First-principles data

When Ni3Sn4 (C2/m) is calculated with AM05, the bulk modulus is 115 GPa.
When Mn3Al2Si3O12 (Ia-3d) is measured, the bulk modulus is 171.8 GPa (spessartine, powder, static compression XRD). When Mn₃Al₂Si₃O₁₂ (No. 230) is calculated with PBEsol, Reuss's bound at 300 K, on the crystal relaxed again in that, the bulk modulus is 161 GPa.
As measured, LaTe (Fm-3m) has a bulk modulus of 60.6 GPa. When rock-salt lanthanum monotelluride is calculated with PBE0, the bulk modulus is 61 GPa.
We ran revPBE+D3 on Bi₁₂TiO₂₀ (bismuth titanium oxide) (No. 197) and found that its bulk modulus is 60 GPa.
We ran r²SCAN+U on infinite-layer LaNiO₂ and found that its bulk modulus is 155 GPa.
When Cs₂W₃O₉(TeO₃) (No. 173) is calculated with GGA-PBE, the bulk modulus is 45 GPa.
In the lab, CuMnO2 (C2/m) shows a bulk modulus of 116 GPa (monoclinic distorted delafossite, powder, synchrotron XRD in diamond anvil cell). We ran LDA, Reuss's bound, as under hydrostatic pressure on monoclinic CuMnO₂ and found that its bulk modulus is 194 GPa.
Experiment gives Ca3Cr2Si3O12 (Ia-3d) a bulk modulus of 162 GPa (uvarovite, garnet, single crystal, 298 K, adiabatic). When uvarovite garnet Ca₃Cr₂Si₃O₁₂ is calculated with PBEsol, Reuss's bound at 300 K, on the crystal relaxed again in that, the bulk modulus is 149 GPa.
Measurements on Mg2Pb (Fm-3m) find a bulk modulus of 38.6 GPa (Voigt average from measured stiffnesses). We ran SCAN on antifluorite magnesium plumbide and found that its bulk modulus is 42 GPa.
Experiment gives PbTe (Fm-3m) a bulk modulus of 45.6 GPa (rock salt, 0 K, ultrasonic wave velocity in single crystal). We ran PBE0 on rock-salt lead telluride (No. 225) and found that its bulk modulus is 43 GPa.
When FeTiO3 (R-3) is measured, the bulk modulus is 170 GPa (ilmenite, 298 K). We ran r²SCANh on ilmenite FeTiO3 (R-3) and found that its bulk modulus is 192 GPa.
In the lab, CuGaTe2 (I-42d) shows a bulk modulus of 51.5 GPa (from speeds of sound). We ran RPA on chalcopyrite copper gallium telluride (No. 122) (geometry: r2SCAN-rVV10) and found that its bulk modulus is 54 GPa.